First-principles data

When CaSb₂Br₂ (P3̄m1) is calculated with vdW-DF3-opt2, the V/N is 33.9 A^3/atom.
We ran r2SCAN meta-GGA on KPd2 (P63/mmc) and found that its V/N is 20.2 A^3/atom.
When Ca₃CuGa₂P₃S (R3̄m) is calculated with r2SCAN meta-GGA, the V/N is 20.7 A^3/atom.
We ran r2SCAN meta-GGA on K₂CdO₂ (P2₁/c) and found that its V/N is 19.2 A^3/atom. As measured, K2CdO2 (Pbcn) has a volume of 19.20 Å³/atom (diffraction).
We ran r²SCAN+rVV10 on B-V₂O₅ (C2/c) and found that its V/N is 10.1 A^3/atom. Experimentally, V2O5 (Pmmn) has a volume of 12.65 Å³/atom (diffraction).
When Cd₂₃PtSe₂₄ (Cm) is calculated with HSE06 hybrid DFT, the V/N is 24.2 A^3/atom.
When CoNiSb (F4̄3m) is calculated with r2SCAN meta-GGA, the V/N is 16.1 A^3/atom.
We ran r2SCAN meta-GGA on NaCaLa₄Pt₆As₆ (C2) and found that its V/N is 22.3 A^3/atom.
We ran r2SCAN meta-GGA on 4H-SiC and found that its V/N is 10.3 A^3/atom. When SiC (R3m) is measured, the volume is 10.33 Å³/atom (diffraction).
When CdZn₈O₈(OH)F (Cmc2₁) is calculated with HSE06+D3, the V/N is 11.5 A^3/atom.
We ran r2SCAN meta-GGA on MgHfIr₂ (Fm3̄m) and found that its V/N is 16.0 A^3/atom.
When Ag15InAl16Te8S24 (P1) is calculated with r²SCANh, the V/N is 23.5 A^3/atom.
When wurtzite BAs (P63mc) is calculated with r2SCAN meta-GGA, the V/N is 13.7 A^3/atom. In experiments on BAs (F-43m), the volume is 13.63 Å³/atom (diffraction).
We ran r2SCAN meta-GGA on W₂OsN (P6̄m2) and found that its V/N is 12.6 A^3/atom.
We ran r²SCAN+U+rVV10 on Cu₁₃O₇ (P1̄) and found that its V/N is 12.5 A^3/atom.
When NaZr₂Nb₂Ge₂O (P4/nmm) is calculated with r2SCAN meta-GGA, the V/N is 17.9 A^3/atom.
We ran r2SCAN meta-GGA on RbHf₃N₄ (P6̄m2) and found that its V/N is 13.7 A^3/atom.
We ran HSE06 hybrid DFT on Ge₄Se₃S (Pmn2₁) and found that its V/N is 22.8 A^3/atom.
When PdAuSe₄ (P2/m) is calculated with r²SCAN+rVV10, the V/N is 21.9 A^3/atom.
When Ni(HF₂)₃ (P1̄) is calculated with r²SCAN+U, the V/N is 11.4 A^3/atom.
We ran r²SCAN+rVV10 on Os₅Ga₂Si₆ (I4₁22) and found that its V/N is 14.0 A^3/atom.
When Ag₂SiSe₃ (Cmc2₁) is calculated with r²SCAN+rVV10, the V/N is 24.2 A^3/atom.
We ran r²SCAN+rVV10 on GdIn₂₃As₈Se₂₄ (Cm) and found that its V/N is 29.3 A^3/atom.
When K₁₆Mo₇O₂₉ (Pm) is calculated with r2SCAN meta-GGA, the V/N is 19.5 A^3/atom.
When SiBCP (Pmn2₁) is calculated with r²SCAN+rVV10, the V/N is 10.9 A^3/atom.
When Fe12SiO4(PO4)7 (P1) is calculated with r²SCAN+U, the V/N is 11.6 A^3/atom.
We ran r2SCAN meta-GGA on La₄Ni₃Ir (P3̄m1) and found that its V/N is 26.6 A^3/atom.
When La5Ge3 (P63/mcm) is calculated with r2SCAN meta-GGA, the V/N is 30.7 A^3/atom.
We ran r2SCAN meta-GGA on MgRhP (Pnma) and found that its V/N is 14.7 A^3/atom.
We ran HSE06 hybrid DFT on Ba12Sr4Ca7Mo8O45(BO3) (P1) and found that its V/N is 14.5 A^3/atom.
When Ba₃SnS₅ (P4/ncc) is calculated with r²SCAN+rVV10, the V/N is 28.4 A^3/atom.
When HfTi2Ir5 (Amm2) is calculated with r2SCAN meta-GGA, the V/N is 15.2 A^3/atom.